Calculated properties

r²SCAN gives VPuSi3 [P6_3/mmc] a mean atomic volume of 16.6 A^3/atom.

r²SCAN predicts that SnHf [P2_13] has a mean atomic volume of 22.5 A^3/atom. Experiment gives SnHf (P213) a volume of 21.88 Å³/atom (diffraction).

r²SCAN predicts that InNa3O3 [P2_1/c] has a mean atomic volume of 14.9 A^3/atom.

r²SCAN predicts that Mg4La3Si4 [Immm] has a mean atomic volume of 22.8 A^3/atom.

r²SCAN gives zinc pyroarsenate (Zn2As2O7) [C2/m] a mean atomic volume of 11.9 A^3/atom. In the lab, Zn2As2O7 (C2/c) shows a volume of 12.13 Å³/atom (240 K, diffraction).

r²SCAN predicts that Al3Ru2 [I4/mmm] has a mean atomic volume of 13.6 A^3/atom.

r²SCAN predicts that Au3Pd [I4/mmm] has a mean atomic volume of 16.8 A^3/atom.

HSE06 gives Al2SiO4F2 [Pnma] a mean atomic volume of 9.6 A^3/atom. As measured, it has a volume of 9.57 Å³/atom (298 K, diffraction).

r2SCAN+rVV10 gives Pt4PdSb2 [P4/mmm] a mean atomic volume of 17.5 A^3/atom.

r²SCAN predicts that Nb3ZrN4 [Pm-3m] has a mean atomic volume of 11.1 A^3/atom.

r2SCAN+rVV10 gives 2H-molybdenum diselenide a mean atomic volume of 20.6 A^3/atom.

r²SCAN predicts that TiS [P-6m2] has a mean atomic volume of 14.8 A^3/atom. Measurements on TiS (R-3m) find a volume of 14.86 Å³/atom (diffraction).

HSE06 gives Zn2Si2SbAs3 [C2] a mean atomic volume of 23.1 A^3/atom.

vdW-DF-cx predicts that GaHg2AgS4 [I-42m] has a mean atomic volume of 23.4 A^3/atom.

r²SCAN predicts that orthorhombic perovskite barium cerate [Pnma] has a mean atomic volume of 17.1 A^3/atom. In experiments on it, the volume is 17.02 Å³/atom (298 K, diffraction).

HSE06+D3 predicts that HgTeSe2 [C2/m] has a mean atomic volume of 25.9 A^3/atom.